First-principles data

* Ta4N5 in I4/m, (001) surface, 8.5 Å film: PET-OMat-S (machine-learned potential) specific surface energy 1.24 J m⁻²
* Ti3Te2SSe3, sheet: LDA mean nearest-neighbor separation 2.498 Å, thickness between the outermost atoms 3.323 Å, cell parameter a 6.013 Å, average distance between S and its 3 nearest neighbours 2.383 Å, average distance between Te and its 3 nearest neighbours 2.748 Å
* LiSbS3 in R3c, neutral V_S defect, 30-atom cell, μi = μi(pure element): GGA-PBEsol ΔEf 0.02 eV
* GeHfO4 in F-43m, Ga_Hf defect, 1 out of 4: r²SCAN+D3(BJ) (remark: doubtful: it includes the strain energy of another functional's geometry) substitution energy 7.58 eV
* Ta2WMo2 in Fmmm, (010) surface plane, 6.9 Å thick: r²SCAN WF 4.82 eV
* MgZnBr3Cl in P-1: PBE+D3(BJ) atomic volume 24.9 Å³ per atom
* MoN in P6_3/mmc, Nb_Mo defect (site 1 of 2), doped at 1 in 16, biaxially strained by -0.8% in the (0001) plane: GGA-PBEsol cell parameter a 2.809 Å, unit-cell parameter c 11.38 Å, mean distance between the dopant and its 6 nearest neighbours 2.141 Å, ΔV_atom/V_atom 0.206 %
* Li3Ti8O16 in P-4m2: GGA-PBEsol density of states within about 0.4 eV of the Fermi energy 0.287 states/eV per atom
* VReSi4 in C2/m: GGA-PBEsol (remark: without LO-TO splitting) highest phonon wavenumber at q = 0 (without LO–TO splitting) 470 cm^-1
* RuCuAl12 in Amm2, Ga_Al defect (next to 9 Al and 2 Ru), 1 out of 48: r²SCAN+D3(BJ)-ATM density of states within about 0.4 eV of the Fermi energy 0.388 states/eV per atom
* Hf3CN2 in P6_322, Se_N defect (site 1 of 2), with 25% selenium: LDA density of states within about 0.4 eV of the Fermi energy 0.244 states/eV per atom
* 4H-SiC, (10-10) surface plane, 8.0-Å-thick slab passivated with hydrogen: GGA-PBEsol theoretical band gap 2.64 eV; vs measured: bulk SiC (4H, P63mc): band gap = 3.2 eV (scanning tunnelling spectroscopy)